Computed values

Formula, Symmetry, Case, observed, Theory, Remark, Conduction band minimum below the vacuum level [eV]
SnO, Pmn21, "sheet, 3 layers", "SnO (P4/nmm): electron affinity = 3.8 eV (printed film about 4 nm thick, UPS)", r2SCAN+D3(BJ), -, 3.17
CsCd4P3, R-3m, "(11-20) facet, 10.9 Å film", -, GGA-PBEsol, -, 3.93
zircon-type ThGeO4, -, "(110) facet, 12.8 Å film", -, HSE06+D3(BJ), -, 2.91
AlP, R-3m, "(0001) facet, 6.6 Å film", -, GGA-PBEsol, -, 4.14
pyrite-type PtSb2, Pa-3, "(001) facet, 12.9 Å film", -, r2SCAN meta-GGA, -, 4.57
ordered ZnS0.25Se0.5Te0.25, P3m1, "(11-20) facet, 8.0 Å film", -, DFT-LDA, -, 3.66
Pd3P2S8, P-3m1, "sheet, 1 layer", -, PBE0@PBE, -, 4.04
Ge3H, -, sheet, -, GGA-PBE, -, 4.29
FeSeS, Pmn2_1, "(100) facet, 6.9 Å film", -, GGA-PBE, doubtful, 4.50
Al2O3, P3_121, "(0001) facet, 11.0 Å film", Al2O3 (phase not stated): electron affinity = 1.35 eV, HSE06@PBE, -, 3.06
In5NP3As, Imm2, "(010) facet, 4.1 Å film", -, r2SCAN meta-GGA, -, 4.39
SiO2, Pna2_1, "(010) facet, 10.6 Å film", SiO2 (amorphous): electron affinity = 0.9 eV (298 K), GGA-PBE, -, 3.64
AlBAs2, R3m, "(11-20) facet, 9.1 Å film", -, HSE06 hybrid DFT, -, 4.31
Mg2ZnO3, P-3m1, "(11-20) facet, 6.0 Å film", -, GGA-PBEsol, -, 3.47
ilmenite-type MgTiO3, -, "(0001) facet, 9.2 Å film", -, BLYP, -, 2.18
MgO, Fm-3m, "(110) facet, 9.0 Å film", "MgO (rocksalt, Fm-3m): electron affinity = 0.85 eV (300 K)", DFT-LDA, -, 2.50
ordered In0.5Al0.5Se0.5Te0.5, -, two-dimensional structure, -, HSE06 hybrid DFT, doubtful, 3.87
GeSc2SeTe3, Imm2, "(100) surface, 8.6 Å film", -, HSE06 hybrid DFT, -, 3.84
InAlAsBi, R3m, "(11-20) facet, 6.7 Å film", -, GGA-PBE, -, 4.41
vacancy-ordered double perovskite Cs2PtBr6, -, "(110) facet, 11.3 Å film", -, r2SCAN meta-GGA, -, 5.03
TeI, -, two-dimensional structure, -, PBE+D3, -, 4.57
ordered InP0.6As0.4, Cm, "(010) facet, 6.4 Å film", -, GGA-PBE, -, 4.43
Ga3P2As, I-4m2, "(100) facet, 3.9 Å film", -, HSE06@PBE, -, 3.24
BiSbTe3, P2_1/m, "two-dimensional structure, 1 layer", -, DFT-LDA, -, 4.54
wurtzite HgTe, P6_3mc, "(10-10) facet, 4.0 Å film", HgTe (F-43m): electron affinity = 5.5 eV, revPBE, -, 3.87
HfWO4, Pmn2_1, "(100) facet, 9.1 Å film", -, r2SCAN meta-GGA, -, 2.68
rock-salt PbSe, Fm-3m, "(001) surface, 15.4 Å film", PbSe (Fm-3m): electron affinity = 4.2 eV, GGA-PBEsol, -, 3.86
ordered Sb2Te2.5Se0.5, -, two-dimensional structure, -, GGA-PBEsol, doubtful, 4.21
anatase-type ZrO2, I41/amd, "(100) surface, 8.1 Å film", ZrO2 (phase not stated): electron affinity = 2.5 eV, AM05, -, 2.97
beta-GaS, P6_3/mmc, "two-dimensional structure, 2 layers", -, PBEsol+D3(BJ), -, 3.94
LiBO2, I-42d, "(110) surface, 8.9 Å film", -, PBEsol+D3, -, 0.56
rock-salt SnSe, -, "(001) facet, 17.8 Å film", "SnSe (orthorhombic (GeS-type, Pnma)): electron affinity = 4.03 eV ((100) face, photoemission plus optical absorption)", GGA-PBE, -, 3.93